First-principles data

## BaSrZrTiO6 (space group Pmmm), at 6 GPa
DFT (PBE) results
conduction-band effective mass: 0.60 mₑ

## B7GaN8 (space group #44)
r2SCAN+D3(BJ) results
atomic volume: 10 Å^3/atom

## N2O3Zr3 (space group #63), +2.4% biaxial strain in the (001) plane
SevenNet-0 (machine-learned potential) results
strain energy Es: 15.03 meV atom⁻¹
average in-plane stress (tensile positive): 6.638 GPa

## Al2SSe (space group #187), on the lattice of Ga2SeS
r2SCAN+rVV10 results
remark: without LO-TO splitting
maximum zone-center phonon frequency (no LO-TO splitting): 484 cm⁻¹

## GaIr3 (space group #221)
AM05 results
bulk modulus: 310 GPa

## LaNb2O8Sc (space group #82)
SevenNet-l3i5+D3(BJ) (machine-learned potential) results
atomic volume: 13 Å^3/atom

## GeSe2Sn (space group #123)
DFT (PBEsol) results
atomic volume: 24 Å^3/atom

## MgO2Sn (space group #99), at 6 GPa
r2SCAN+D3(BJ) results
dilatation ΔV/V: -15.15 %

## Co2Fe2NiPt (space group #99), -2.4% biaxial strain in the (001) plane
DFT (PBE) results
electronic DOS in a window of about ±0.2 eV centered on the Fermi energy: 0.838 states/eV per atom
spin polarization near the Fermi level: -59.87 %
maximum atom-resolved spin moment: 2.800 μ_B
strain energy Es: 6.892 meV atom⁻¹
average in-plane stress (tensile positive): -3.065 GPa

## Zr5C2N3 (space group C2/m)
DFT (r2SCAN) results
electronic DOS in a window of about ±0.2 eV centered on the Fermi energy: 0.264 states/eV per atom

## AsIZn2 (space group #187), at 1 GPa
DFT (PBE) results
atomic volume: 23 Å^3/atom

## Mn3GaN (space group Pm-3m)
DFT (PBEsol) results
net magnetic moment μ: 0.6 μB/atom

## B2Fe2Ir (space group #58)
DFT (PBE) results
maximum atom-resolved spin moment: 2.210 μ_B

## Mo2NbO8Ti (space group #12)
DFT (PBE) results
remark: not the ground state
mean distance d_avg of the 6 nearest atoms from the Mo site: 2.038 angstrom

## IrCo2CuAl2 (space group P-4m2)
PET-OMat-S (machine-learned potential) results
atomic volume: 16 Å^3/atom

## CrVO4-type iron phosphate, no spin
rSCAN results
remark: doubtful: it includes the strain energy of another functional's geometry
energy relative to the ferromagnetically initialized state: 1656 meV per Fe atom

## Co7Ge3Si3Ti4 (space group #160), at 2 GPa
DFT (r2SCAN) results
electronic DOS in a window of about ±0.4 eV centered on the Fermi energy: 0.713 states/eV per atom

## tetragonal perovskite SRO (space group #140), -1.2% uniaxial strain along [100]
SevenNet-0 (machine-learned potential) results
strain energy Es: 0.690 meV atom⁻¹
uniaxial stress (+ tensile, − compressive): -1.475 GPa

## S4TiTl2Zn (space group #12)
DFT (PBE) results
ΔHf: -0.7 eV per atom

## NbWMo2S8 (space group Pmm2), +0.8% uniaxial strain along [100]
rev-vdW-DF2 results
longest Nb–neighbour distance in the first coordination sphere: 2.454 angstrom
average lateral strain: -0.143 %

## boron arsenide (BAs) (space group #156)
rev-vdW-DF2 results
atomic volume: 18 Å^3/atom
experiment: BAs (F-43m): volume = 13.63 Å³/atom (diffraction)

## Al2Ni6Y3 (space group #229)
DFT (PBE) results
lattice parameter a: 8.909 angstrom
experiment: a = 8.94 Å (Ce3Ni6Si2 type)

## SSeW, two-dimensional crystal, +1% biaxial strain in its plane
DFT (PBEsol) results
mean nearest-neighbor separation: 2.444 angstrom
vertical distance between the top and bottom atoms: 3.357 angstrom
distance from tungsten to the closest atom in its first coordination shell: 2.400 angstrom
longest W–neighbour distance in the first coordination sphere: 2.534 angstrom

## AsGa2P (space group #6), -1.2% biaxial strain in the (010) plane
GFN1-xTB (tight binding) results
atomic volume: 23 Å^3/atom